Simulation summary

| Compound | Space group | Case | measured | Theory | Volume [Å³ per atom] |
|---|---|---|---|---|---|
| GaIn3As2BiSb | Cm | - | - | DFT-r2SCAN | 30.9 |
| Mn₃HgTe₄ | P1, #1 | +1.5% axial strain in the [010] direction | - | DFT-PBEsol | 30.3 |
| ScPt2Cd | I-4m2 | - | - | HISS | 16.9 |
| RbIrS2 | R3m | - | - | DFT (LDA) | 20.0 |
| NaInF2Cl2 | P4/mmm | - | - | DFT-r2SCAN | 23.0 |
| L12 PtPd3 | Pm-3m | - | - | DFT-HSE06 | 14.9 |
| zirconium dialuminide (ZrAl₂) | P6/mmm, #191 | -4.5% axial strain in the [1-100] direction | - | vdW-DF3-opt2 | 17.5 |
| NiAs-type titanium monosulfide | - | - | volume = 15.18 Å³/atom (diffraction) | rSCAN | 14.8 |
| Nb₅Mo₃ | P4/mmm, #123 | 6 GPa | - | DFT-r2SCAN | 16.5 |
| Sr₂PtP | Amm2, #38 | - | - | DFT-r2SCAN | 26.4 |
| Ti₂SiO₆ | P-31m, #162 | - | - | DFT-PBEsol | 9.2 |
| RbCaSbI6 | P312 | -0.75% biaxial strain in the (0001) plane | - | DFT-r2SCAN | 48.6 |